Simulation summary

W4Te3Se5, sheet by PBE (remark: doubtful) -> electron affinity 3.31 eV
Ta2O5 [C2/m] by LAK -> calculated smallest direct gap 2.800 eV; vs observed: Ta2O5 (Amm2): band gap 4.0 eV (powder, diffuse reflectance)
GeSi3C3Sn [P3m1], neutral vacant Si site (next to 4 C), calculated in a cell of 32 atoms by LAK -> density of states within about 0.4 eV of the Fermi level 0.155 states/eV per atom
Ti2SiGe [P-6m2], neutral C in an interstitial position, 36-atom host supercell, chemical potentials taken from the elemental phases by TPSS (remark: doubtful: it includes the strain energy of another functional's geometry) -> defect formation energy -0.13 eV
NaCl-type LuS by optB88-vdW -> calculated band gap 0.00 eV
TiSiCO6 [P2] by MACE-MPA-0 (machine-learned potential) -> highest zone-centre vibration of the computed cell 1106 cm⁻¹
Cd2ZnHgTe4 [Cm] by PBEsol -> mean electron mass 0.03 m_e
BaSrHf2O6 [Amm2] by r2SCAN+D3(BJ) (remark: doubtful) -> bulk modulus 168 GPa